Q: What does PET-OMAD-S (machine-learned potential) give for KSnBi in P63mc?
A: The bulk modulus K is 20 GPa.

Q: What does PET-OMAD-S (machine-learned potential) give for rocksalt RbBr?
A: The bulk modulus K is 12 GPa.
Experimentally, it has a bulk modulus of 16 GPa (4.2 K).

Q: What does DFT (PBEsol) give for MgGeN₂ in R3̄m, no. 166?
A: The bulk modulus K is 198 GPa.

Task: estimate the PET-OMat-S (machine-learned potential) result for TaNbC2 in P-6m2.
Answer: bulk modulus K 228 GPa

Q: What does PET-OMAD-S (machine-learned potential) give for MgCuSn in F4̄3m, no. 216?
A: The bulk modulus K is 67 GPa.

Q: What does DFT (PBE) give for bcc Nb (at 1.5 GPa)?
A: The bulk modulus K is 174 GPa.
As measured, Nb (Im-3m) at ambient pressure has a bulk modulus of 171.8 GPa (single crystal, from measured elastic constants).

Q: What does PET-OMAD-S (machine-learned potential) give for HfMoN₂ in P6̄m2, no. 187?
A: The bulk modulus K is 285 GPa.

Q: What does PET-OMat-S (machine-learned potential) give for alpha-NiS in P63/mmc?
A: The bulk modulus K is 129 GPa.
Experimentally, it has a bulk modulus of 156 GPa (NiAs type, diamond-anvil powder XRD).

Task: estimate the DFT (PBEsol) result for β-Mg₂Si.
Answer: bulk modulus K 56 GPa
In the lab, it shows a bulk modulus of 57 GPa.

Task: estimate the DFT (PBEsol) result for O3-NaRhO₂.
Answer: bulk modulus K 130 GPa

Task: estimate the DFT (PBEsol) result for HfTaC2 in P4/mmm (1 + 1 superlattice).
Answer: bulk modulus K 297 GPa

Task: estimate the PET-OMAD-S (machine-learned potential) result for YSc₃Ni₄Bi₄ in P4̄3m, no. 215.
Answer: bulk modulus K 94 GPa

Task: estimate the DFT (PBE) result for cubic BAs in F-43m.
Answer: bulk modulus K 132 GPa
When it is measured, the bulk modulus is 148 GPa (zinc blende).

Q: What does PET-OMAD-S (machine-learned potential) give for TlBiSe₂ in R3̄m, no. 166?
A: The bulk modulus K is 39 GPa.
In the lab, it shows a bulk modulus of 35.1 GPa (powder, equation of state under pressure).

Task: estimate the PET-OMAD-S (machine-learned potential) result for Heusler LiIrGa₂ (at 9 GPa).
Answer: bulk modulus K 171 GPa

Task: estimate the PET-OMAD-S (machine-learned potential) result for AuCu3-type YPt₃.
Answer: bulk modulus K 178 GPa